1. Pt4GeSi3 (Pm, No. 6): MACE-MPA-0 (machine-learned potential) volume 15.6 Å³/atom
2. SrPbHf2S6 (Amm2, No. 38): MACE-MPA-0 (machine-learned potential) volume 23.8 Å³/atom
3. 21R-SiC (R3m), +0.5% uniaxial strain along [0001]: PBEsol volume 10.4 Å³/atom [experiment: unstrained SiC (P3m1): volume = 10.33 Å³/atom (diffraction)]
4. NaMg4Sc (F-43m, No. 216), uniaxial strain ε = +1.2% along [111]: SevenNet-0 (machine-learned potential) volume 25.6 Å³/atom